DFT results

orthorhombic zinc germanium nitride, (010) biaxial strain, ε = -1.2% by GGA-PBE -> lattice parameter along the a axis 5.444 Å, unit cell dimension b 6.550 Å, unit-cell edge length c 5.186 Å, calculated density 5.963 g cm⁻³, ⟨dNN⟩ 1.913 Å, smallest first-neighbour distance of nitrogen 1.867 Å; vs measured: ZnGeN2 (Pna21): a = 5.467, b = 6.446, c = 5.191 Å (powder XRD, on the paper's own axes)
RbLaCrO4 (rubidium lanthanum chromium oxide) (space group Pbcm, no. 57) by PBE+U -> lattice parameter along the a axis 13.48 Å, unit cell dimension b 5.546 Å, unit-cell edge length c 5.563 Å
Ba4Cr2O7 (barium chromium oxide) (space group Cmce, no. 64) by PBE+U -> lattice parameter along the a axis 13.44 Å, unit cell dimension b 5.768 Å, unit-cell edge length c 11.29 Å
GeSi2O6 (space group C222, no. 21), (001) biaxial strain, ε = +3% by GGA-PBEsol -> lattice parameter along the a axis 5.297 Å, unit cell dimension b 9.320 Å, unit-cell edge length c 5.449 Å, calculated density 2.775 g cm⁻³, ⟨dNN⟩ 1.638 Å, smallest first-neighbour distance of oxygen 1.624 Å
Gd-Mn-Pb-Bi compound Gd3MnPb3Bi2 (space group P63/mcm, no. 193) by PBE+U -> lattice parameter along the a axis 9.511 Å, unit-cell edge length c 6.387 Å
strontiofluorite (strontium fluoride), 4 GPa by GGA-PBE -> lattice parameter along the a axis 5.751 Å, calculated density 4.386 g cm⁻³, ⟨dNN⟩ 2.490 Å, smallest first-neighbour distance of fluorine 2.490 Å, maximum first-shell bond length around fluorine 2.490 Å, (V − V0)/V0 -5.317 %; vs measured: SrF2 (Fm-3m) at ambient pressure: density = 4.24 g/cm³ (293 K); SrF2 (fluorite type, Fm-3m) at ambient pressure: a = 5.8 Å
Li2Mn3RhO8 (space group R-3m) by PBE+U -> lattice parameter along the a axis 5.947 Å, unit-cell edge length c 14.57 Å
cubic molybdenum trioxide by GGA-PBEsol -> lattice parameter along the a axis 3.788 Å, calculated density 4.396 g cm⁻³, ⟨dNN⟩ 1.894 Å; vs measured: MoO3 (molybdite, Pnma): density = 4.71 g/cm³ (299 K, X-ray density)
RbCuMnN2 (rubidium copper manganese nitride) (space group P-4m2, no. 115), 1.5 GPa by GGA-PBE -> lattice parameter along the a axis 3.590 Å, unit-cell edge length c 6.321 Å, calculated density 4.729 g cm⁻³, ⟨dNN⟩ 2.176 Å, smallest first-neighbour distance of manganese 1.990 Å, maximum first-shell bond length around manganese 1.990 Å
Pt-Ni compound PtNi4 (space group C2/m, no. 12), magnetic ordering: ferromagnetic by GGA-PBEsol -> lattice parameter along the a axis 8.344 Å, unit cell dimension b 2.586 Å, unit-cell edge length c 6.163 Å, calculated density 12.46 g cm⁻³, ⟨dNN⟩ 2.455 Å, β angle of the conventional unit cell 120.5 degrees
TmMn3Pt8Si4 (thulium manganese platinum silicide) (space group R3m, no. 160) by GGA-PBE -> lattice parameter along the a axis 4.339 Å, unit-cell edge length c 45.51 Å
TaNb2V2N5 (tantalum niobium vanadium nitride) (space group R3m, no. 160), 4 GPa by GGA-PBE -> lattice parameter along the a axis 3.030 Å, unit-cell edge length c 37.21 Å, calculated density 9.067 g cm⁻³, ⟨dNN⟩ 2.129 Å, smallest first-neighbour distance of tantalum 2.165 Å, maximum first-shell bond length around tantalum 2.166 Å